Simulation summary

MnCuCs₃O₄ (Cmcm, No. 63) by DFT-r2SCAN => largest spin moment on one atom 3.620 μB
SnVS₄ (P2/m, No. 10) by HSEsol (remark: not the ground state) => largest spin moment on one atom 1.137 μB
FeCl2 (C2/m) by DFT-PBEsol (remark: not the ground state) => largest spin moment on one atom 3.353 μB [measured: FeCl2 (hexagonal, R-3m): ordered moment = 4.4 μB (for Fe, neutron diffraction)]
double perovskite Mn₂CrSbO₆ by DFT-r2SCAN => largest spin moment on one atom 4.530 μB [measured: ordered moment = 4.8 μB (for Mn, 2 K, neutron powder diffraction)]
Cd₄Cu₅Co₃Sr₃ (P6₃mc, No. 186) by DFT-PBE => largest spin moment on one atom 1.290 μB
NiMgO₂ (C2/m, No. 12), under biaxial strain of -0.75% in the (001) plane by r²SCAN+rVV10 => largest spin moment on one atom 1.668 μB
CaMnO3 (R-3) by PBEsol+U => largest spin moment on one atom 2.849 μB [measured: CaMnO3 (Pnma): ordered moment = 2.6 μB (for Mn)]
Zn₂₃Gd₆Ge (Fm3̄m, No. 225) by PBE+U => largest spin moment on one atom 6.930 μB
CrNa₂P₂O₈ (Pba2, No. 32) by PBE+U => largest spin moment on one atom 2.140 μB
AlFe₃ (P6₃/mmc, No. 194), 12 GPa by DFT-PBEsol => largest spin moment on one atom 2.045 μB, enthalpy relative to the Fm-3m structure 38.01 meV/atom [measured: AlFe3 (bcc, CsCl superlattice) at ambient pressure: ordered moment = 1.46 μB (for Fe, Fe I site)]
Gd2Co3Si5 (Ibam) by PBE+U => largest spin moment on one atom 6.890 μB
Mn₂CaAs₂ (P3̄m1, No. 164), under biaxial strain of +1% in the (0001) plane by DFT-PBEsol => largest spin moment on one atom 3.542 μB
BiNi₂Sr₅O₁₀ (I4/mmm, No. 139) by DFT-r2SCAN => largest spin moment on one atom 0.880 μB
PbFeCrO₅ (C2/m, No. 12) by PBE+U => largest spin moment on one atom 3.710 μB
IrK₂F₆ (P3̄m1, No. 164) by DFT-r2SCAN => largest spin moment on one atom 0.749 μB
DyRh3C (Pm-3m) by DFT-HSE06 => largest spin moment on one atom 5.114 μB
CaNi2Pb2O7 (Cmc21) by DFT-r2SCAN => largest spin moment on one atom 1.600 μB
Ti₂WHfO₈ (Cmm2, No. 35) by HSEsol => largest spin moment on one atom 1.037 μB
VCuI2F (C2/m), at 3 GPa by DFT-PBEsol (remark: doubtful: differences from other cells or methods may come from unequal k-meshes, smearings or other settings) => largest spin moment on one atom 1.839 μB
Mn₂OS (P2₁/m, No. 11) by DFT-PBE => largest spin moment on one atom 4.117 μB
W₂CrKO₈ (C2/m, No. 12) by PBE+U => largest spin moment on one atom 2.890 μB
MnS (I-4m2), -1% biaxial strain in the (001) plane by DFT-HSE06 => largest spin moment on one atom 4.368 μB [measured: unstrained MnS (α, Fm-3m): ordered moment = 5 μB (for Mn, low temperature, neutron diffraction)]
layered perovskite MoSr₂O₄ (I4/mmm, No. 139), at the lattice parameters of Sr₂SnO₄ by DFT-PBEsol (remark: doubtful) => largest spin moment on one atom 0.945 μB
TlNiSnO4 (P-3m1) by PBE+U => largest spin moment on one atom 1.790 μB